Simulation summary

Hf2ZrS6 (C2/m) / PBE+D3(BJ) / energy of formation -1.7 eV/atom
wurtzite aluminum monophosphide(10$\bar{1}$0), 13.4 Å thin film / HSE06@PBE / electron affinity 3.7 eV
Sn4Te3S3Se2, sheet / DFT-PBEsol / density of states within about 0.4 eV of the Fermi level 0.207 states/eV per atom / energy of mixing from Sn2S3Se and Sn2Te3Se as such sheets 19.99 meV/atom
NiAl$_3$(1 1 1) (Pm$\bar{3}$m, no. 221), 11.1 Å thin film / MACE-MPA-0 (machine-learned potential) / surface energy 0.7 J/m2
Ru$_2$TiTa(1 1 0) (P4/mmm, no. 123), 8.7 Å thin film / DFT-PBE (remark: doubtful) / density of states within about 0.2 eV of the Fermi level 0.723 states/eV per atom
Cu$_2$Mg (R$\bar{3}$m, no. 166), Fe dopant on a Cu site (site 2 of 2), biaxial ε$_∥$ = -1.5% on (111), 25% Fe / DFT-PBE / density of states within about 0.4 eV of the Fermi level 0.638 states/eV per atom / spin polarisation near the Fermi level -46.72 % / net spin moment of the cell 2.377 μB / largest spin moment on one atom 2.574 μB
Al$_2$In$_3$P$_5$(11$\bar{2}$0) (R3m, no. 160), 4.1 Å thin film / DFT-PBE / ionization energy 5.7 eV
anhydrous lithium hydroxide (P4/nmm, no. 129), ε$_{biaxial}$ = -1%, strain plane (001) / PBE+D3(BJ) / calculated widest gap near the Fermi level 4.419 eV / calculated gap between filled and empty levels 4.419 eV
bismuth(III) oxybromide, free-standing 2D crystal / DFT-PBEsol / electron affinity 4.8 eV
GaAl$_2$In$_3$N$_6$(0 1 0) (Cm, no. 8), 10.0 Å thin film / PBE0@PBE / ionization energy 6.4 eV
NbSeSBr₂ (#12) / MACE-MPA-0+D3(BJ) (machine-learned potential) (remark: without LO-TO splitting) / top optical phonon 440 cm-1
Al$_5$YN$_6$ (P2/m, no. 10) / mBJ / hole mass (harmonic mean over directions) 0.625 m_e
RuNiSi2 (P4/mmm), (110) surface, 6.2 Å film / RPBE / density of states within about 0.2 eV of the Fermi level 0.524 states/eV per atom
PbSnSi$_3$CGe$_4$ (Cm, no. 8) / DFT-PBE / shortest distance between two atoms 1.913 Å
MoWS$_2$Se$_2$ (Pm, no. 6), Sb dopant on a Se site (site 1 of 4), 1 in every 8 substituted / PBE+D3(BJ) / lattice constant a 5.585 Å / lattice constant b 3.215 Å / lattice constant c 12.62 Å / mean distance from the doped site to its 3 nearest neighbours 2.743 Å / change in volume per atom 0.672 %
β-gallium monoselenide (P6$_3$/mmc, no. 194), free-standing 2D crystal, N = 2 layers / HSE06@PBE / calculated smallest direct gap 2.289 eV; vs measured: bulk GaSe (P63/mmc): smallest direct gap 1.97 eV (powder, diffuse reflectance)
InScSiGeO$_7$ (P1, no. 1) / DFT-PBEsol / hole mass (harmonic mean over directions) 2.007 m_e / shear modulus (Hill average) 54.52 GPa / Young's modulus (Hill average) 145.0 GPa / highest zone-centre vibration of the computed cell 1053 cm⁻¹
NiClI (R3m, no. 160) / PBE+D3(BJ) / net moment 0.7 μB/atom
β-trisilicon tetranitride (P6$_3$/m, no. 176), Ge dopant on a N site (site 2 of 2), 1 in every 16 substituted / DFT-PBE / lattice constant c 2.963 Å / mean distance from the doped site to its 3 nearest neighbours 2.330 Å / change in volume per atom 3.253 %
wurtzite indium monoantimonide(10$\bar{1}$0) (P6$_3$mc, no. 186), 16.2 Å thin film / WC / ionization energy 4.5 eV; vs measured: InSb (F-43m): ionisation energy 4.9 eV
GaLi$_2$PTe (P4/mmm, no. 123), Si dopant on a Ga site, 25% Si-doped / PBEsol+D3(BJ) (remark: doubtful) / density of states within about 0.4 eV of the Fermi level 0.286 states/eV per atom
Li$_3$Cl$_2$I(1 1 0) (I4/mmm, no. 139), 13.7 Å thin film / HSEsol / ionization energy 6.9 eV
Cu$_4$LaCaGe$_4$(0 1 0) (C2/m, no. 12), 6.3 Å thin film / PET-OMAD-S (machine-learned potential) / surface energy 1.2 J/m2
tantalum disulphide (R$\bar{3}$m, no. 166), free-standing 2D crystal, N = 2 layers / PBE+D3(BJ) / cleavage energy 0.6 J/m2
SnGeSe4 (I-4) / MS2 / calculated widest gap near the Fermi level 1.788 eV / calculated gap between filled and empty levels 1.788 eV
MoNbS$_2$Se$_2$ (P3m1, no. 156), neutral F in an interstitial position, 24-atom simulation cell, -0.8% equibiaxial strain parallel to (0001) / DFT-PBE / density of states within about 0.4 eV of the Fermi level 0.209 states/eV per atom
Hf$_3$S$_4$Se$_2$, free-standing 2D crystal / hybrid DFT (HSE06) (remark: doubtful) / ionization energy 6.5 eV
LiF (Fm-3m), neutral F vacancy, 32-atom cell / DFT (LDA) / net spin moment of the cell 1 μB / largest spin moment on one atom 0.114 μB
lithium indate (I4$_1$/amd, no. 141), neutral Li vacancy, referenced to the elemental phases, 32 atoms per supercell, biaxial ε$_∥$ = +1.2% in (001) / MACE-MPA-0+D3(BJ) (machine-learned potential) / defect formation energy 3.9 eV
AlInO$_3$ (R32, no. 155) / GW (G0W0 from PBE) / calculated band gap 4.3 eV
Zn$_2$Hg$_2$BeTe$_5$ (R3m, no. 160) / DFT-PBE / shear modulus (Hill average) 17.83 GPa / Young's modulus (Hill average) 46.63 GPa / elastic constant C11 64.24 GPa / elastic constant C12 27.32 GPa / elastic constant C13 25.30 GPa / elastic constant C33 81.70 GPa
4H-SiC (P63mc), N substituting for C (site 2 of 2), 1 in 16 / MACE-MPA-0 (machine-learned potential) / substitution energy -0.9 eV